Calculated properties

When MgCd2HgS4 [Pm] (+2.4% uniaxial strain along [001]) is calculated with r2SCAN meta-GGA, the strain energy per atom is 2.173 meV/atom and the uniaxial stress (tension positive) is 1.196 GPa. When MgZrZn [P4/nmm] (+3.6% biaxial strain in the (001) plane) is calculated with r2SCAN meta-GGA, the electronic density of states near the Fermi level (within about 0.2 eV) is 0.649 states/eV per atom, the strain energy per atom is 5.917 meV/atom and the half-trace of the in-plane stress tensor (compression negative) is 0.041 GPa. When Li2HgSiS2Se2 [Fmm2] is calculated with HSE06 hybrid DFT, the electron effective mass m* is 0.22 mₑ. Experiment gives CdIn2O4 (Fd-3m) a volume of 13.75 Å³/atom (diffraction). We ran r2SCAN meta-GGA on cadmium indium oxide [P-42m] and found that its average volume per atom is 17.4 Å³/atom. When SiBiSe3 [P-31m] is calculated with DFT-LDA, the formation enthalpy is -0.38 eV per atom. We ran r2SCAN+rVV10 on PdCu6Ge [P-6m2] and found that its formation enthalpy is -0.05 eV per atom. When AlAsO4 [F-43m] is calculated with PET-OMat-S (machine-learned potential) (remark: without LO-TO splitting), the highest Γ-point phonon frequency is 1072 cm⁻¹. When CsKPdO2 [C2/m] is calculated with HSE06 hybrid DFT (remark: without LO-TO splitting), the highest Γ-point phonon frequency is 535 cm⁻¹. We ran BLYP on Al4Pt2GaGe [P-6m2] and found that its calculated band-gap energy is 0.00 eV. When Ag2Cu [I4/mcm] is calculated with HSE06 hybrid DFT, the electronic density of states near the Fermi level (within about 0.2 eV) is 0.263 states/eV per atom. When Ga3AlN4 [Cm] is calculated with DFT (PBEsol) (remark: doubtful), the εs is 12.2. As measured, unstrained Ni0.5Pt0.5 (alloy, Fm-3m) has an ordered moment of 0.28 μB (for Ni, magnetic diffuse neutron scattering). When NiPt [R-3m] (+2.25% biaxial strain in the (10-10) plane, other dimensions held) is calculated with rev-vdW-DF2, the electronic density of states near the Fermi level (within about 0.2 eV) is 1.579 states/eV per atom, the average vF is 3.110 10⁵ m/s, the DOS spin polarization near EF is -67.26 % and the largest local spin magnetic moment μ_spin is 0.775 Bohr magnetons. When pyrochlore lutetium dititanate [Fd-3m] (+0.5% biaxial strain in the (001) plane) is calculated with HSE06 hybrid DFT, the calculated band-gap energy is 4.30 eV. We ran r2SCAN+rVV10 on ScCoNi2B2 [Cccm] (remark: doubtful: the cell and its end members may not have kept one structure) and found that its excess enthalpy over a mechanical mixture of P6/mmm ScCo3B2 and P6/mmm ScNi3B2 is -19.25 meV/atom. We ran PET-OMat-S (machine-learned potential) on TiNiRu5 [P4/mmm] (remark: without LO-TO splitting) and found that its highest Γ-point phonon frequency is 286 cm⁻¹. When Sr2ZrTiO6 [C2/m] is calculated with SevenNet-0 (machine-learned potential), the average volume per atom is 13.3 Å³/atom. We ran rev-vdW-DF2 on VPd2Pt [P4/mmm] and found that its electronic density of states near the Fermi level (within about 0.4 eV) is 1.039 states/eV per atom, its DOS spin polarization near EF is 70.77 % and its largest local spin magnetic moment μ_spin is 1.306 Bohr magnetons. When ZrNbAlGa3 [R3m] is calculated with HSE06 hybrid DFT, the bulk modulus B is 136 GPa. When CsK4H5 [C2/m] (-1.5% biaxial strain in the (001) plane, other dimensions held) is calculated with r2SCAN meta-GGA, the strain energy per atom is 1.167 meV/atom and the half-trace of the in-plane stress tensor (compression negative) is -0.527 GPa. When L12 titanium trialuminide [Pm-3m] (+4.5% shear strain between [110] and [001]) is calculated with optB86b-vdW (remark: without LO-TO splitting), the highest Γ-point phonon frequency is 363 cm⁻¹. We ran DFT (PBEsol) on In4AlP5 [R3m] and found that its harmonic average of the effective mass of holes over crystal directions is 0.173 mₑ, its Hill shear modulus is 34.28 GPa, its VRH Young's modulus is 88.45 GPa, its c11 is 122.7 GPa and its c12 is 47.34 GPa. When Ba2NBr [R-3m] is calculated with DFT (PBEsol), the formation enthalpy is -1.36 eV per atom. We ran PET-MAD-S 1.6 (machine-learned potential) on Cs2AuF [Cmcm] (remark: without LO-TO splitting) and found that its highest Γ-point phonon frequency is 211 cm⁻¹. We ran r2SCAN meta-GGA on Ir5RhSi4 [C2/m] (+3.6% biaxial strain in the (001) plane, other dimensions held) and found that its calculated band-gap energy is 0.00 eV. We ran DFT (PBEsol) on Be3ZnS2Se2 [R3m] (remark: without LO-TO splitting) and found that its highest Γ-point phonon frequency is 611 cm⁻¹. When HfZr4S3Se7 [P3m1] is calculated with r2SCAN+D3(BJ), the calculated minimum direct band gap is 1.195 eV. When ScAl2CNO [R-3m] is calculated with r2SCAN meta-GGA, the electron effective mass m* is 0.93 mₑ. When Ti3GeO8 [Pmmm] is calculated with r2SCAN+D3(BJ), the calculated band-gap energy is 1.89 eV. We ran HSE06+D3 on Ga4Te3Se [P3m1] (+0.75% shear strain between [0001] and [11-20]) and found that its calculated minimum direct band gap is 1.102 eV, its strain energy per atom is 0.050 meV/atom and its shear stress σs is 0.044 GPa. We ran HSE06 hybrid DFT on Ba4MgS5 [R-3m] and found that its bulk modulus B is 48 GPa. We ran HSE06 hybrid DFT on CdZn2SeS2 [Cc] and found that its ρ_calc is 4.705 g/cm3, its mean nearest-neighbor separation is 2.397 Å, its a is 6.909 Å, its b lattice parameter is 12.06 Å, its lattice parameter c is 6.929 Å and its cell angle beta (conventional cell) is 109.2 deg. We ran RS-DDH on ScGaN2 [P2/m] (+2.4% biaxial strain in the (100) plane, other dimensions held) and found that its calculated minimum direct band gap is 2.169 eV.